## Sc3CoC4 (Immm), -3% uniaxial strain along [100]
LDA results
volume per atom: 10.4 Å^3/atom
measured: unstrained Sc3CoC4 (Immm): volume = 11.11 Å³/atom (293 K, diffraction)

## BaYMn2O5 (P4/mmm), -1.2% uniaxial strain along [001]
PET-OMat-S (machine-learned potential) results
remark: not the ground state
volume per atom: 13.6 Å^3/atom
measured: unstrained BaYMn2O5 (P4/nmm): volume = 13.08 Å³/atom (diffraction)

## InSbNAs (P3m1)
r2SCAN+rVV10 results
volume per atom: 22.4 Å^3/atom

## zinc-blende gallium(III) nitride, +1.5% biaxial strain in the (001) plane
GFN1-xTB (tight binding) results
volume per atom: 13.1 Å^3/atom
measured: unstrained GaN (P63mc): volume = 11.52 Å³/atom (diffraction)

## WSiC2 (P63mc), at 5 GPa
PET-OMAD-S (machine-learned potential) results
volume per atom: 11.3 Å^3/atom

## ThCo2Ge2 (P4/nmm), spins ferromagnetic
LDA results
volume per atom: 15.6 Å^3/atom

## CoVO4 (Cmmm), -0.5% biaxial strain in the (010) plane
CHGNet 0.3.0 (machine-learned potential) results
volume per atom: 9.8 Å^3/atom

## GeTeO4 (Cmmm)
LDA results
volume per atom: 11.6 Å^3/atom